Computed values

HSE06 hybrid DFT predicts that PuSrBaO6 in P312, No. 149 has a calculated smallest direct gap of 2.46 eV, a bandgap calculated with spin–orbit coupling (SOC) of 1.99 eV and a calculated direct band gap with SOC of 1.99 eV. HSE06 hybrid DFT gives GaH2Cl3 in Cmcm, No. 63 a calculated smallest direct gap of 4.63 eV and a bandgap calculated with spin–orbit coupling (SOC) of 4.63 eV. HSE06 hybrid DFT gives Mo2EuRbO8 in P4/nnc, No. 126 a calculated smallest direct gap of 3.12 eV. r2SCAN meta-GGA predicts that K2LiInP2 in Cmce has a calculated smallest direct gap of 1.64 eV. HSE06 hybrid DFT predicts that InMnCsCl4 in P21/m, No. 11 has a calculated smallest direct gap of 3.60 eV. r2SCAN meta-GGA predicts that Th2MnN4 in I4/mmm, No. 139 has a calculated smallest direct gap of 0.40 eV and a bandgap calculated with spin–orbit coupling (SOC) of 0.15 eV. HSE06 hybrid DFT predicts that PuLaO2Te in I4mm, No. 107 has a calculated smallest direct gap of 2.39 eV. HSE06 hybrid DFT gives BaMnIrO6 in P312 a calculated smallest direct gap of 1.92 eV. HSE06 hybrid DFT gives AgKP2O6 in P21/c, No. 14 a calculated smallest direct gap of 4.78 eV and a bandgap calculated with spin–orbit coupling (SOC) of 4.73 eV. HSE06 hybrid DFT predicts that InCdSbSe in R3m, No. 160 has a calculated smallest direct gap of 0.44 eV, a bandgap calculated with spin–orbit coupling (SOC) of 0.18 eV and a calculated direct band gap with SOC of 0.18 eV. GW (G0W0@r2SCAN) predicts that ordered Ga1.5Al0.5O3 in R-3, No. 148 has a calculated smallest direct gap of 6.25 eV, a quasiparticle weight at the valence band maximum of 0.80, a Z_CBM of 0.85, a bandgap calculated with spin–orbit coupling (SOC) of 6.09 eV and a calculated direct band gap with SOC of 6.25 eV. In experiments on Ga1.5Al0.5O3 (alloy, monoclinic beta, C2/m), the band gap is 5.15 eV (film, XPS energy loss onset). HSE06 hybrid DFT predicts that TlNaO2 in R-3m, No. 166 has a calculated smallest direct gap of 1.94 eV, a bandgap calculated with spin–orbit coupling (SOC) of 1.80 eV and a calculated direct band gap with SOC of 1.90 eV. r2SCAN+rVV10 gives PbSrBr4 in C2/m, No. 12 a calculated smallest direct gap of 3.54 eV and a bandgap calculated with spin–orbit coupling (SOC) of 2.92 eV. HSE06 hybrid DFT gives C8H4N4S2 in P21/c, No. 14 a calculated smallest direct gap of 2.69 eV and a bandgap calculated with spin–orbit coupling (SOC) of 2.69 eV. HSE06 hybrid DFT predicts that RuCa2Li3O6 in C2/m, No. 12 has a calculated smallest direct gap of 3.08 eV. HSE06 hybrid DFT gives ordered Ba0.8Sr0.2Br2 in I4/m, No. 87 a calculated smallest direct gap of 5.74 eV and a bandgap calculated with spin–orbit coupling (SOC) of 5.66 eV.